Calculated properties

AgInTe2 [P-4m2] by r²SCAN0 → computed bandgap 1.56 eV [experiment: AgInTe2 (I-42d): band gap = 1.04 eV]
FeSi-type RuGe, under biaxial strain of +0.75% in the (111) plane by LAK → computed bandgap 0.24 eV [experiment: unstrained RuGe (B20 cubic, P213): band gap = 0.15 eV (ceramic, electrical resistivity)]
AlNaCs$_2$H$_6$ [Fm-3m] by LDA (VWN) → computed bandgap 1.79 eV
IrRuGe [P-62m] by HSE06 hybrid DFT → computed bandgap 0.00 eV
AgAu$_5$ [P-62m], strained +2.25% in shear between [0001] and [11-20] by HSE06 hybrid DFT → computed bandgap 0.00 eV
PdNb [Pmma], in the VPd lattice by HSE06 hybrid DFT → computed bandgap 0.00 eV
Al$_4$BaGe$_2$Si [P4/mmm] by HSE03 → computed bandgap 0.00 eV
MgHgZn2S4 [P-4m2] by HSE06 hybrid DFT → computed bandgap 2.36 eV
Ti$_2$HfC [Cmmm] by PBEsol+DMFT → computed bandgap 0.00 eV
Si$_3$Ge$_2$Sn [I-4m2], pressurized to 2 GPa by HSE06 hybrid DFT → computed bandgap 0.71 eV
SiGe [Imm2], -0.8% biaxial strain in the (001) plane by WC → computed bandgap 0.00 eV [experiment: Si0.5Ge0.5 (alloy, amorphous): optical gap = 1.43 eV (film, hydrogenated a-Si,Ge:H, about 50 at.% Ge, magnetron sputtered, Tauc plot)]
Ni10SnSi [C2/m] by r²SCAN+SOC → computed bandgap 0.00 eV
Pb4Se2STe [Pm] by DFT (PBEsol) → computed bandgap 0.84 eV
TiW$_3$C$_2$Si$_2$ [P3m1] by HSE06 hybrid DFT → computed bandgap 0.00 eV
Li$_3$H$_2$At [I4/mmm] by DFT (PBEsol) → computed bandgap 2.67 eV
CuO [P42/mmc], -2.4% uniaxial strain along [100], other dimensions held by DFT-LDA → computed bandgap 0.00 eV
Zn2BiSbO6 [R-3] by HISS → computed bandgap 4.16 eV
ZnSiN2 [I-42d], +1% biaxial strain in the (001) plane, other dimensions held by HSE06 hybrid DFT → computed bandgap 4.56 eV
TiSi$_5$C$_6$ [P3m1] by GW (G0W0@r²SCAN) → computed bandgap 2.12 eV
ordered Rb$_{0.8}$K$_{0.2}$H [R-3m] by r²SCAN+D3(BJ) → computed bandgap 3.39 eV
Mg$_2$Ge$_2$P$_3$Sb [C2] by HSE06 hybrid DFT → computed bandgap 1.64 eV
Ni$_3$CaB [P4mm] by HSE06 hybrid DFT → computed bandgap 0.00 eV
Cd2Hg2ZnS5 [I-4m2] by HSE06 hybrid DFT → computed bandgap 1.51 eV
LaTi2Ge4 [I4/mmm] by DFT-LDA → computed bandgap 0.00 eV
Zn$_2$RhTa [P4mm] by HSE06 hybrid DFT → computed bandgap 0.00 eV
NaK$_2$H$_2$F [Cm] by GW (G0W0@r²SCAN) → computed bandgap 6.17 eV
MgLiP [P6$_3$mc] by HSE06 hybrid DFT → computed bandgap 2.42 eV [experiment: MgLiP (cubic MgAgAs type (C1b, half-Heusler), F-43m): band gap = 2.3 eV (powder, 300 K, UV-Vis diffuse reflectance)]
Cu$_4$Si [I4/m], under uniaxial strain of +2.25% in the [001] direction, other dimensions fixed by DFT (PBEsol) → computed bandgap 0.00 eV
Cu$_4$SrSb$_2$ [R-3m] by HSE06 hybrid DFT → computed bandgap 0.00 eV
ordered ZnS$_{0.5}$Se$_{0.5}$ [I-42d], under biaxial strain of +0.5% in the (110) plane by HSE06 hybrid DFT → computed bandgap 2.73 eV
FeCeGe$_3$ [I4mm], [001] axis strained uniaxially by -2% by HSE06 hybrid DFT → computed bandgap 0.00 eV [experiment: unstrained FeCeGe3 (I4mm): band gap = 0 eV (a metal, no gap)]
CO$_2$ [I-4m2] by LMBJ → computed bandgap 10.33 eV